First-principles data

Measurements on AlGa2N3 (alloy, P63mc) find a band gap of 4.09 eV (film, photoluminescence peak). At the GW (G0W0@PBE) level, AlGa2N3 [#186] (+3.38% shear strain between [0001] and [11-20]) shows a calculated energy band gap of 3.8 eV.
According to DFT (PBE), BCoFe [#38] has a calculated energy band gap of 0.0 eV.
When MgTe (P63mc) is measured, the band gap is 3.49 eV (β, wurtzite, direct). According to GW (G0W0@PBE), wurtzite MgTe (started as Cmc21) has a calculated energy band gap of 3.5 eV.
According to r2SCAN meta-GGA, Al4AsP3 [#6] has a calculated energy band gap of 2.1 eV.
According to r²SCAN+rVV10, In2SeTe [#160] has a calculated energy band gap of 0.3 eV.
At the r2SCAN meta-GGA level, CuCo4Ni3 [P-4m2] shows a calculated energy band gap of 0.0 eV.
In the lab, ScNbO4 (P2/c) shows an optical gap of 4.8 eV (from a fit with excitons, not a Tauc plot, at room temperature, by diffuse reflectance, on a powder). At the GW (G0W0@PBE) level, ScNbO4 [P-4m2] shows a calculated energy band gap of 2.9 eV.
In the lab, unstrained CsHgBr3 (trigonal noncentrosymmetric, P32) shows a band gap of 3.0 eV (powder, UV-vis diffuse reflectance). At the DFT (PBEsol) level, CsHgBr3 [Pm-3m] (-3% uniaxial strain along [111], other dimensions held) shows a calculated energy band gap of 0.0 eV.
According to HSEsol, Sc2Ti2O7 [C2/m] (+1.5% uniaxial strain along [100]) has a calculated energy band gap of 5.4 eV.
According to HSE06 hybrid DFT, MgCoGeO4 [Imma] (+0.5% biaxial strain in the (010) plane) has a calculated energy band gap of 3.3 eV.
According to B3LYP, PbSSeSn [#156] (remark: doubtful: the step to a band edge, which was taken from another method's bands, may not hold here) has a calculated energy band gap of 0.5 eV.
Experimentally, LaLuO3 (Pnma) has an optical gap of 5.6 eV (at an unstated temperature, on a single crystal). According to HSE06 hybrid DFT, LaLuO3 [#156] has a calculated energy band gap of 5.7 eV.
At the B3LYP level, HfO8TiZr2 [#71] shows a calculated energy band gap of 4.3 eV.
At the DFT-LDA level, C3GePb4 [#115] (at 2 GPa) shows a calculated energy band gap of 0.0 eV.
As measured, unstrained O2Si (α-quartz, P3121) has a band gap of 8.9 eV. At the HSE06 hybrid DFT level, alpha-quartz O2Si [#154] (-1.5% uniaxial strain along [1-100]) shows a calculated energy band gap of 7.6 eV.
According to HSE03, AlGa2In2Sb5 [#160] has a calculated energy band gap of 0.0 eV.
According to RPBE, O4SiSn [#4] has a calculated energy band gap of 2.7 eV.
At the PW91 level, Mo3W [#10] (-1.5% biaxial strain in the (001) plane) shows a calculated energy band gap of 0.0 eV.
In experiments on CdS (P63mc), the band gap is 2.4 eV (295 K). According to PBE0@PBE, wurtzite CdS [P63mc] has a calculated energy band gap of 2.8 eV.
As measured, Si0.5Ge0.5 (alloy, amorphous) has an optical gap of 1.45 eV (film, hydrogenated a-Si,Ge:H, about 50 at.% Ge, glow discharge, Tauc plot). At the GW (G0W0@PBE) level, zinc-blende SiGe [F-43m] shows a calculated energy band gap of 1.0 eV.
At the r2SCAN meta-GGA level, SeSiSr3 [#156] shows a calculated energy band gap of 0.9 eV.
According to rev-vdW-DF2, MoTe4W [#164] (-0.75% biaxial strain in the (0001) plane) has a calculated energy band gap of 0.7 eV.
At the DFT (PBE) level, Al2As8Ga3In3 [#156] (+2.4% biaxial strain in the (0001) plane) shows a calculated energy band gap of 0.0 eV.
According to DFT (PBE), Cu5PtSn6 [#12] (+1% biaxial strain in the (001) plane) has a calculated energy band gap of 0.0 eV.
According to DFT-LDA, GeO4Sn [#65] (-3% uniaxial strain along [010]) has a calculated energy band gap of 1.1 eV.
In experiments on MoS2Se2W (alloy, P63/mmc), the optical gap is 1.74 eV (nanostructure, UV-Vis absorbance). At the HSE06@PBE level, MoS2Se2W [#187] (-3% biaxial strain in the (0001) plane) shows a calculated energy band gap of 1.2 eV.
At the DFT (PBEsol) level, Mo3NbC3Si [Immm] shows a calculated energy band gap of 0.0 eV.
According to HSE06@PBE, β-Hg2MoO4 [#14] (+0.8% uniaxial strain along [001]) (remark: doubtful: the k-points may have missed a band edge, or a crossing of bands) has a calculated energy band gap of 2.9 eV.
At the DFT (PBEsol) level, C2InLa6Zn [#123] (on the lattice of La6CdInC2) shows a calculated energy band gap of 0.0 eV.
At the TPSS level, CoIr2PtSi4 [#6] shows a calculated energy band gap of 0.0 eV.
According to HSEsol, AlCu2InO4 [#164] has a calculated energy band gap of 2.1 eV.
According to r2SCAN meta-GGA, CuNiV6 [#200] has a calculated energy band gap of 0.0 eV.